When Co3NiHf8 in P4/mmm is calculated with r2SCAN, the cell volume per atom is 17.8 Å³ per atom.
We ran PBEsol on hexagonal dysprosium oxide and found that its cell volume per atom is 13.2 Å³ per atom. As measured, Dy2O3 (Ia-3) has a volume of 15.01 Å³/atom (diffraction).
We ran HSE06+D3 on krypton in Fm-3m (2 GPa) and found that its cell volume per atom is 38.0 Å³ per atom.
We ran HSE06+D3 on CCl2Se4 in Pna21 and found that its cell volume per atom is 27.1 Å³ per atom.
When CaB2Se4 in Cccm is calculated with MS-PBEl, the cell volume per atom is 21.9 Å³ per atom.
We ran HISS+SOC on yttrium monocarbide in Cmcm and found that its cell volume per atom is 16.0 Å³ per atom.
When Cu5La in F-43m is calculated with HSE06, the cell volume per atom is 15.8 Å³ per atom.
We ran PET-OMat-S (machine-learned potential) on Ba2InSbP in P21/m (at 1 GPa) and found that its cell volume per atom is 35.4 Å³ per atom.
When ordered Ga0.5Al0.5P0.25As0.75 in P3m1 is calculated with HSE06, the cell volume per atom is 22.3 Å³ per atom.
We ran r2SCAN on HgCu2GeTe4 in Ama2 and found that its cell volume per atom is 29.0 Å³ per atom.
When Pd8Fe in I4/mmm is calculated with EAM (force field), the cell volume per atom is 14.4 Å³ per atom.
We ran AM05 on Ti3PtO in Pm-3m (remark: doubtful) and found that its cell volume per atom is 13.2 Å³ per atom.
We ran PBEsol on Al5Ga3N7P in P3m1 and found that its cell volume per atom is 11.7 Å³ per atom.
When LiAgC2 in P-6m2 is calculated with MACE-MPA-0 (machine-learned potential), the cell volume per atom is 17.9 Å³ per atom.
We ran r2SCAN on PtFeO3 in Cmmm and found that its cell volume per atom is 10.9 Å³ per atom.
We ran PET-OMat-S+D3(BJ) (machine-learned potential) on C8H24In2N2 in P21/c and found that its cell volume per atom is 9.5 Å³ per atom.